{"formula": "Mg3CuO4", "sg": "Pm-3m", "case": "(001) plane strained biaxially by -1%", "xc": "r2SCAN", "V/N [Å^3/atom]": 9.1}
{"formula": "LaCuSTe", "sg": "P21/c", "case": "+1.5% equibiaxial strain in (010), other strain components zero", "xc": "r2SCAN", "electron effective mass m* [m0]": 0.40}
{"formula": "GaS", "case": "2D form, in-plane uniaxial ε = +0.5%, ⊥ shortest lattice translation", "xc": "PET-MAD-S 1.6 (machine-learned potential)", "lowest optical phonon frequency at Γ (imaginary shown as negative) [cm-1]": 69.17}
{"formula": "TlFeO3", "sg": "R-3c", "xc": "PBEsol", "density of electronic states g(E) within roughly 0.2 eV on either side of the Fermi level [states/eV per atom]": 0.480, "degree of spin polarisation around E_F [%]": -47.39, "largest on-site spin moment [Bohr magnetons]": 2.846}
{"formula": "PdS2", "sg": "Pbca", "case": "(010) plane strained biaxially by +0.8%", "xc": "PBE+D3(BJ)", "cell length a [Å]": 5.554, "lattice parameter b [Å]": 5.563, "c lattice constant [Å]": 7.174, "calculated density [g/cc]": 5.110, "avg. NN distance r_NN [Å]": 2.165, "shortest Pd–X distance (X in the first shell) [Å]": 2.333, "experiment": "PdS2 (Pbca): a = 5.46, b = 5.541, c = 7.531 Å (diffraction, on the paper's own axes); unstrained PdS2 (Pbca): density 4.75 g/cm³"}
{"formula": "TiV3Co4Si4", "sg": "Pm", "case": "under uniaxial strain of +1.6% in the [100] direction", "xc": "PBEsol", "longest center-to-vertex distance in the Si coordination polyhedron [Å]": 2.582, "average strain perpendicular to the loading direction [%]": -0.453}
{"formula": "WMoSi4", "sg": "P2", "case": "(001) plane strained biaxially by -1.5%", "xc": "PBEsol", "V/N [Å^3/atom]": 13.0}
{"formula": "Ag3SCl", "sg": "R3", "xc": "rSCAN", "directionally averaged hole effective mass (harmonic mean) [m0]": 2.109}
{"formula": "hexagonal CsCdBr3", "case": "under uniaxial strain of -0.5% in the [0001] direction", "xc": "PBEsol", "remark": "without LO-TO splitting", "maximum zone-center phonon frequency (no LO-TO splitting) [cm-1]": 182}
{"formula": "LaOBiS2", "sg": "P4/nmm", "xc": "r2SCAN+rVV10", "ΔH_f [eV/atom]": -2.03}
{"formula": "CuPt-ordered InGaSb2", "xc": "PET-OMat-S (machine-learned potential)", "lowest optical phonon frequency at Γ (imaginary shown as negative) [cm-1]": 30.54}
{"formula": "ScInN2", "sg": "C2", "xc": "PBE", "calculated density [g/cc]": 6.331, "avg. NN distance r_NN [Å]": 2.271, "cell length a [Å]": 11.34, "lattice parameter b [Å]": 6.530, "c lattice constant [Å]": 5.646, "angle between the a and c axes of the conventional cell [degrees]": 109.6}
{"formula": "In2Ga2P3Sb", "sg": "Cmm2", "xc": "mBJ", "calculated minimum direct band gap [eV]": 0.828}
{"formula": "Ta3WMo4N4", "sg": "P4mm", "xc": "PET-MAD-S 1.6 (machine-learned potential)", "V/N [Å^3/atom]": 12.3}
{"formula": "AlB2N3", "sg": "Cmcm", "xc": "rev-vdW-DF2", "V/N [Å^3/atom]": 9.4}
{"formula": "BaBi3", "sg": "Pm-3m", "xc": "LDA", "calculated band gap [eV]": 0.00}